{"compound": "ZrIr₂Pt", "space_group": "P4/mmm, #123", "method": "LDA", "calculated bandgap [eV]": 0.00}
{"compound": "SrMoS₄", "space_group": "I4₁/amd, #141", "method": "r²SCAN", "electron band mass [m₀]": 0.59}
{"compound": "MnFePtNi", "space_group": "Imm2, #44", "method": "GGA-PBEsol", "DOS within ~0.4 eV of E_F [states/eV per atom]": 1.297, "G_Hill [GPa]": 100.1, "VRH-averaged elastic modulus E [GPa]": 253.5, "largest single-site spin moment (m_max) [μB]": 2.718, "Poisson's ratio (Hill)": 0.266, "longitudinal sound velocity v_l (polycrystalline) [km s⁻¹]": 5.005}
{"compound": "Co₂Sn₃", "space_group": "P4̄c2, #116", "method": "MACE-MPA-0 (machine-learned potential)", "remark": "without LO-TO splitting", "highest optical phonon frequency at Γ [cm-1]": 229}
{"compound": "Pb₃ZnSSe₃", "space_group": "Amm2, #38", "method": "GGA-PBEsol", "V/N [Å³/atom]": 26.8}
{"compound": "MnCo2Pt9", "space_group": "P4/mmm", "method": "HSE", "DOS within ~0.4 eV of E_F [states/eV per atom]": 0.541, "spin polarization P close to the Fermi level [%]": -3.35, "largest single-site spin moment (m_max) [μB]": 4.339}
{"compound": "In3PAsSb", "space_group": "P3m1", "method": "GGA-PBEsol", "remark": "without LO-TO splitting", "highest optical phonon frequency at Γ [cm-1]": 299}
{"compound": "Mg₈Pt₄Pd₂ZnIn", "space_group": "P2/m, #10", "method": "HSE", "V/N [Å³/atom]": 16.5}
{"compound": "Mg4CdHgBe2Se8", "space_group": "Pm", "method": "r²SCAN", "density ρ [g/cm³]": 4.471, "mean distance to the closest neighbouring atom [Å]": 2.455, "lattice parameter a [Å]": 7.069, "cell parameter along the b axis [Å]": 4.084, "unit-cell edge length c [Å]": 13.84, "lattice parameter β (conventional cell) [deg]": 99.82}
{"compound": "Y₂ScAlO₆", "space_group": "R3̄, #148", "system": "+1.6% strain along the [0001] axis, no transverse cell relaxation", "method": "GGA-PBEsol", "static relative permittivity": 23.7}
{"compound": "PbH₃Cl", "space_group": "Cmc2₁, #36", "system": "at 1 GPa", "method": "rev-vdW-DF2", "electron band mass [m₀]": 0.35}
{"compound": "MgPt₂Ga", "space_group": "Fm3̄m, #225", "method": "LDA", "calculated bandgap [eV]": 0.00}
{"compound": "PbGe₂Si₅", "space_group": "Pmm2, #25", "system": "at 8 GPa", "method": "PET-OMat-S (machine-learned potential)", "V/N [Å³/atom]": 21.2}
{"compound": "InAl2As3", "space_group": "Cm", "system": "Cm order", "method": "SCAN0", "remark": "doubtful: it includes the strain energy of another functional's geometry", "total-energy difference E − E(ordered Cc) [meV atom⁻¹]": 9.464}
{"compound": "Ni₄S", "space_group": "P4̄2₁c, #114", "method": "GGA-PBEsol", "Debye characteristic temperature from elastic data [K]": 447.6}
{"compound": "TiCo₄Al₃", "space_group": "I4/mmm, #139", "method": "MGGAC", "DOS within ~0.2 eV of E_F [states/eV per atom]": 0.491, "spin polarization P close to the Fermi level [%]": 60.39, "largest single-site spin moment (m_max) [μB]": 0.599}
{"compound": "delafossite ScCuO₂", "space_group": "R3̄m, #166", "system": "+1.5% (0001) biaxial strain", "method": "PBEsol+U", "V/N [Å³/atom]": 12.8, "measured": "unstrained ScCuO2 (R-3m): volume 12.75 Å³/atom (diffraction)"}
{"compound": "NaP₃O₄Br₂", "space_group": "Amm2, #38", "method": "GGA-PBEsol", "V/N [Å³/atom]": 14.5}
{"compound": "C10H8N2", "space_group": "P21/c", "system": "+2% uniaxial strain along [001]", "method": "r2SCAN+D3(BJ)", "elastic strain energy [meV atom⁻¹]": 0.086, "applied uniaxial stress (σ > 0 for tension) [GPa]": 0.171}
{"compound": "KCrF₂Cl₂", "space_group": "P4/mmm, #123", "method": "HSE", "remark": "not the ground state", "magnetic moment [μ_B/atom]": 0.50}
{"compound": "CaPb₂Te₃", "space_group": "Immm, #71", "system": "+0.5% uniaxial deformation along [010]", "method": "r²SCAN", "electron band mass [m₀]": 0.17}
{"compound": "gallium(III) selenide", "space_group": "Pnma, #62", "method": "r2SCAN+rVV10", "enthalpy of formation [eV atom⁻¹]": -0.59, "measured": "Ga2Se3 (cubic, F-43m): formation enthalpy -408.8 kJ/mol, or -0.8474 eV/atom (298 K)"}
{"compound": "AgP2BiSe6", "system": "sheet", "method": "revTPSS", "remark": "doubtful", "electron affinity (EA) [eV]": 4.13}
{"compound": "HfAlGe", "space_group": "Cmcm", "system": "+1.5% biaxial strain in the (001) plane", "method": "vdW-DF-C09", "calculated bandgap [eV]": 0.00}
{"compound": "Cr4MoN3", "space_group": "P63/mmc", "method": "r²SCAN", "V/N [Å³/atom]": 10.6}
{"compound": "ZrGa2F8", "space_group": "C2/m", "system": "on the lattice of TiGa2F8", "method": "HSE", "calculated min. direct gap [eV]": 5.314, "orientationally averaged effective hole mass (harmonic average) [m₀]": 1.826}
{"compound": "CrCo7", "space_group": "P4/mmm", "method": "MEAM (force field)", "V/N [Å³/atom]": 11.1}
{"compound": "Nb3Fe2Au", "space_group": "P4/mmm", "method": "MS-PBEl", "remark": "doubtful: it includes the strain energy of another functional's geometry", "enthalpy of formation [eV atom⁻¹]": -0.08}
{"compound": "Cr₃PtAu₄", "space_group": "P2/m, #10", "method": "HSE", "magnetic moment [μ_B/atom]": 0.00}
{"compound": "Mg2HgBN3", "space_group": "I4/mmm", "method": "PET-OMAD-S (machine-learned potential)", "G_Hill [GPa]": 34.95, "VRH-averaged elastic modulus E [GPa]": 95.51, "elastic tensor component C11 [GPa]": 147.1, "elastic tensor component C12 [GPa]": 114.9, "elastic tensor component C13 [GPa]": 94.97, "elastic tensor component C33 [GPa]": 169.3}
{"compound": "C6H8P2O4", "space_group": "P21/c", "method": "HSE06+D3(BJ)", "V/N [Å³/atom]": 12.2}
{"compound": "MgAl₃", "space_group": "I4/mmm, #139", "system": "same cell size and shape as VAl₃", "method": "r²SCAN", "DOS within ~0.2 eV of E_F [states/eV per atom]": 0.327, "mean carrier speed at the Fermi energy [10⁵ m/s]": 13.26, "G_Hill [GPa]": 70.93, "VRH-averaged elastic modulus E [GPa]": 183.8, "elastic tensor component C11 [GPa]": 226.4, "elastic tensor component C12 [GPa]": 149.8}